[r2SCAN] Ta5Ti3 (P4/mmm): average volume per atom = 17.7 Å³/atom
[HSE06] BaLuP2O8 (P-3m1), at 8 GPa: average volume per atom = 14.4 Å³/atom
[HSE06] TaReGe (P-62m): average volume per atom = 15.3 Å³/atom
[PET-OMat-S (machine-learned potential)] Ni3Ag2IrCu9 (Cm): average volume per atom = 12.7 Å³/atom
[PBEsol] Mg4WTe3O16 (C2): average volume per atom = 11.1 Å³/atom
[B3PW91] BaSrAg2P2 (P-3m1): average volume per atom = 24.9 Å³/atom
[SevenNet-0 (machine-learned potential)] Ag3BiSe4 (Fmm2): average volume per atom = 29.4 Å³/atom
[PBEsol] Pt2PdNiSi4 (Pm): average volume per atom = 14.1 Å³/atom
[MACE-MPA-0 (machine-learned potential)] Nb3B2 (P4/mbm): average volume per atom = 12.8 Å³/atom
[r2SCAN] ScNi2Si3 (I4/mmm), +2% uniaxial strain along [100]: average volume per atom = 14.2 Å³/atom
[PET-OMat-S (machine-learned potential)] MgSiO3 post-perovskite (Cmcm), at 4.5 GPa: average volume per atom = 8.2 Å³/atom [observed: MgSiO3 (Pbca) at ambient pressure: volume 10.43 Å³/atom (diffraction)]
[r2SCAN] Ga7P5As2 (I-4m2): average volume per atom = 20.9 Å³/atom
[PET-MAD-S 1.6 (machine-learned potential)] Pt10CdIn (Cmmm): average volume per atom = 15.9 Å³/atom
[PBEsol] MgCdZn2S4 (I-42m), +1.5% biaxial strain in the (001) plane: average volume per atom = 21.5 Å³/atom
[HSE06] Ga3AlAs3Sb (R3m), -1.2% biaxial strain in the (0001) plane: average volume per atom = 23.9 Å³/atom
[r2SCAN] FeSi-type RuSi (P213), +2.4% uniaxial strain along [110]: average volume per atom = 13.2 Å³/atom